Computed values

- sulvanite-type NbCu$_{3}$Te$_{4}$ in P-43m, No. 215: r2SCANh calculated band gap 1.64 eV
- Rb2BaHgF6 in P21: r2SCAN density 5.06 g/cm³, cohesive energy 3.81 eV/atom
- 2H-tin disulfide in P-3m1, No. 164: optB88-vdW volume 23.5 Å³ per atom
- BaSr6O2(O2)5 in C2/m: HSE06 calculated least direct gap 4.83 eV
- BaCuSb in P4/nmm: r2SCAN formation energy -0.73 eV per atom
- CaCu5-type Cu$_{5}$Gd, (10-10) slab: PET-MAD (on structures that it relaxed, not DFT) barrier to splitting gaseous NH3 by a learned potential, which relaxed the structures 0.00 eV, barrier to splitting adsorbed NH3 by a learned potential, which relaxed the structures 0.75 eV
- neutral OV center in 3C-SiC under (+2, +2, −1)% strain: r2SCAN with broken-symmetry determinants zero-spin state above the triplet 0.17 eV
- Si: the Si(001) surface with 1 C, 3 O and 2 H added, structure fa807c: our DFT code (PBEsol) energy from the start -0.29 eV
- ThS (thorium monosulfide) in Fm-3m, No. 225: r2SCAN+rVV10 magnetic moment 0.00 μB per atom
- Li$_{3}$VO$_{4}$ (lithium orthovanadate) in Pmn2$_{1}$, No. 31: DD-r2SCANH excess of the least direct gap over the band gap by DD-r2SCANH 0.07 eV
- GdPdTl in P-62m: r2SCAN calculated band gap 0.00 eV
- SiC: 4H-SiC with 1 Al and 2 C added, and 2 Si removed, in charge state −1, structure 877fd5: our DFT code (PBEsol) energy from the start -0.02 eV
- InAs: VASP (mBJ) log10 of the direct electron Auger coefficient Cn -27.39 cm⁶/s, log10 of the direct hole Auger coefficient Cp -27.68 cm⁶/s, height of the lowest X or L valley 1.02 eV
- HfTe2 in P63mc: optB88-vdW density 7.61 g/cm³, states at Fermi level 0.26 per eV per atom
- Li$_{3}$NbO$_{4}$ (lithium orthoniobate) in P2/c, No. 13: a hybrid's calculation of manganese's light (HSE06 ΔSCF on r2SCAN+U's structure, scaled to measurement) energy of Mn⁴⁺'s ²E line 1.75 eV
- Ca2CuCd2P3 in P-6m2: r2SCAN+rVV10 density 4.53 g/cm³, cohesive energy 3.41 eV/atom
- H–Si$_{5}$–H (strain ε = +3%, hole density p$_{s}$ = 2.4×10¹³ cm⁻²): our DFT code (LDA, charged gate) Stark shift of the gap -46 meV, gate voltage -2.41 V, capacitance-equivalent thickness 1.72 nm
- IrPa in Cmcm, No. 63, (111) slab: r2SCAN work function 3.48 eV
- ScRhSb in F-43m: r2SCAN formation energy -1.05 eV per atom
- NaLa in P-3m1: r2SCAN elongation of the equilibrium shape 1, flatness of the equilibrium shape 2.27, share of the equilibrium shape on its main form of face 52 %, sphericity of the equilibrium shape 0.80, share of the equilibrium shape on {0001} 52 %
- HfOS in P213: r2SCAN+rVV10 density 8.29 g/cm³, energy above competing phases -19 meV/atom, cohesive energy 7.06 eV/atom
- InPdCl$_{7}$ in C2/m, No. 12: r2SCAN+rVV10 formation energy -0.92 eV per atom
- GaSb, doped with 10^18 cm⁻³ Zn, grown at 700 °C with anion share 1: VASP (PBEsol) log10 of the holes per cm³ 19.17, log10 of the compensating charge per cm³ 14.47, supersaturation -1.12 eV
- CaLi$_{2}$SiSe$_{4}$ in I-42m, No. 121: the study of doping limits (r2SCAN, against HSE06's band edges) p-type doping limit above the valence-band top -0.17 eV, n-type doping limit below the conduction-band bottom 1.26 eV, higher doping limit 1.26 eV
- L12 ZnPt$_{3}$: PBEsol magnetic moment 0.00 μB per atom
- Li4La3Ge4 in Immm, (110) surface: PBE surface energy 0.88 J/m²
- Si4BC4P in R3m, interstitial H: r2SCAN binding energy of one added H atom -1.89 eV, volume that one added H atom takes up 5.6 Å³, change of the cell's net moment with one H atom added 1 μB
- Ni$_{2}$CoV in I4/mmm, No. 139, (001) slab: learned potential, on a structure that it relaxed and DFT didn't adsorption energy of H by a learned potential, which relaxed the structure -0.71 eV, adsorption energy of N by a learned potential, which relaxed the structure -1.97 eV, adsorption energy of H less that of N by a learned potential, which relaxed the structure 1.26 eV
- HfO2: monoclinic HfO2 with 1 Si added, and 1 Hf and 2 O removed, in charge state +2, structure e65bf1: our DFT code (PBEsol) energy from the start -0.74 eV
- ordered GeTe$_{0.5}$S$_{1.5}$ in C2, No. 5, (100) slab: r2SCAN+rVV10 surface energy 0.59 J/m²
- YIr3B2 in P6/mmm: r2SCAN calculated band gap 0.00 eV
- Mg$_{4}$SmCa$_{2}$Ge$_{4}$ in Immm, No. 71: r2SCAN (remark: 4f moments left out) magnetic moment 0.00 μB per atom